Calculated properties

| Formula | Space group | Case | Theory | Remark | Result | experimental value |
|---|---|---|---|---|---|---|
| K2PtC2 | P-3m1 | +1% uniaxial strain along [11-20] | DFT-PBE | without LO-TO splitting | highest zone-center phonon frequency 1781 cm⁻¹ | unstrained K2PtC2 (P-3m1): highest zone-centre phonon 1840 cm⁻¹ (powder, Raman) |
| MgZnAsCl | - | sheet, +1% biaxial strain in its plane | DFT-PBE | - | energy relative to the unstrained cell 1.357 meV/atom; mean in-plane stress, positive in tension 0.828 N/m | - |
| monoclinic FeCdSe2 | Cm, no. 8 | [001]–[010] shear strain: +3% | DFT-PBEsol | doubtful | density of states within about 0.4 eV of the Fermi level 0.744 states/eV per atom | - |
| tetragonal Zn2MnLa | P4/mmm, no. 123 | -1.5% (001) biaxial strain | DFT-r2SCAN | - | theoretical band gap 0.00 eV | - |
| monoclinic Al2InAsSb2 | Cm, no. 8 | - | DFT-r2SCAN | - | volume 28.8 Å³ per atom | - |
| orthorhombic ZnNa2Si2O6 | Fdd2, no. 43 | ε_[010] = +2.25%, uniaxial | DFT-PBE | - | volume 13.5 Å³ per atom | unstrained ZnNa2Si2O6 (Fdd2): volume 12.87 Å³/atom (diffraction) |
| TiRuO3 | R3c | +1% uniaxial strain along [0001] | MACE-MPA-0 (machine-learned potential) | - | energy relative to the unstrained cell 0.492 meV/atom; uniaxial stress, positive in tension 1.456 GPa | - |
| alpha-tin(II) oxide | - | -1% (001) biaxial strain | PBE+D3(BJ) | - | theoretical band gap 0.00 eV | unstrained SnO (P4/nmm): band gap 0.7 eV |
| monoclinic Al5As4Sb | Cm, no. 8 | - | DFT-PBEsol | - | mean distance from the Al site to its 4 nearest neighbours 2.503 Å | - |
| SrInSn | P63/mmc | - | MACE-MPA-0 (machine-learned potential) | without LO-TO splitting | highest zone-center phonon frequency 153 cm⁻¹ | - |
| WNb3 | P4/mmm | - | PW91 | - | volume 17.7 Å³ per atom | - |
| monoclinic PtHfS4 | P2/m, no. 10 | ε_[001] = -1.6%, uniaxial | GW (G0W0@PBE) | doubtful: the step to a band edge, which was taken from another method's bands, may not hold here | theoretical band gap 1.35 eV | - |
| α-quartz silicon(IV) oxide | - | - | DFT-PBE | - | volume 13.4 Å³ per atom | volume 12.56 Å³/atom (diffraction) |
| Co3PdGe4 | Pm | - | DFT-PBEsol | - | mean distance from the Co site to its 10 nearest neighbours 2.572 Å | - |
| monoclinic NbTaY6O14 | C2/m, no. 12 | - | DFT-PBE | - | formation energy -3.41 eV per atom | - |
| tetragonal Sn3ZnO4 | I4mm, no. 107 | ε_[001] = -1%, uniaxial | PBE+D3(BJ) | - | theoretical band gap 1.25 eV | - |
| MgGeNP | P3m1 | - | DFT-r2SCAN | - | lowest optical phonon at the zone centre (negative if imaginary) 144.4 cm⁻¹ | - |
| h-scandium(III) nitride | P63/mmc, no. 194 | - | DFT-PBE | - | volume 13.5 Å³ per atom | ScN (Fm-3m): volume 10.94 Å³/atom (diffraction) |
| tetragonal SnTiBa2O6 | P4/mmm, no. 123 | +0.8% (001) biaxial strain | DFT-PBEsol | - | theoretical smallest direct gap 2.886 eV | - |
| tetragonal Al2LuScO6 | I-42m, no. 121 | - | DFT-r2SCAN | - | mean electron effective mass 1.16 electron masses | - |
| hexagonal Re3P2S3 | P-62m, no. 189 | - | DFT-PBEsol | - | volume 14.7 Å³ per atom | - |
| t-zirconium(IV) oxide | - | - | HSE03 | - | theoretical smallest direct gap 5.479 eV | ZrO2 (tetragonal, P42/nmc): smallest direct gap 5.87 eV (film, nanostructure, 5 nm layers in Al2O3 nanolaminate, Al2O3 absorption subtracted, optical transmission and reflection) |
| tetragonal Cd6Ca2SiGe | P4mm, no. 99 | uniaxial [001] strain of -2.4%, laterally clamped | DFT-PBE | doubtful | density of states within about 0.2 eV of the Fermi level 0.327 states/eV per atom | - |
| Ba2SrTi3O9 | Pmm2 | +1% uniaxial strain along [010] | DFT-PBE | - | lowest optical phonon at the zone centre (negative if imaginary) -169.2 cm⁻¹ | - |
| cubic Bi2Rb | Fd-3m, no. 227 | +2% (001) biaxial strain | revPBE | - | volume 40.9 Å³ per atom | - |
| tetragonal Zr2InRbO6 | I-42m, no. 121 | - | revTPSS | - | mean electron effective mass 0.42 electron masses | - |
| orthorhombic Ta3Nb | Cmmm, no. 65 | - | SevenNet-l3i5 (machine-learned potential) | without LO-TO splitting | highest zone-center phonon frequency 174 cm⁻¹ | - |
| orthorhombic Mn2GeO5 | Cmc21, no. 36 | - | PBE+U | - | volume 10.9 Å³ per atom | - |
| Mn2BiAs | P-6m2 | - | DFT-r2SCAN | doubtful: it includes the strain energy of another functional's geometry | formation energy -0.12 eV per atom | - |
| WNbTe4 | - | ultrathin sheet, uniaxial ΔL/L0 = +0.75% along the in-plane direction orthogonal to a shortest lattice vector | DFT-PBEsol | - | theoretical band gap 0.00 eV | - |
| hexagonal NbSeTe | P-6m2, no. 187 | - | rev-vdW-DF2 | - | density 6.842 g/cm³; mean distance to the nearest neighbour 2.710 Å; lattice constant a 3.537 Å; lattice constant c 13.42 Å; mean distance from the Nb site to its 6 nearest neighbours 2.710 Å | - |
| Mg4SnSiO8 | P2/m | - | SevenNet-0 (machine-learned potential) | - | volume 10.2 Å³ per atom | - |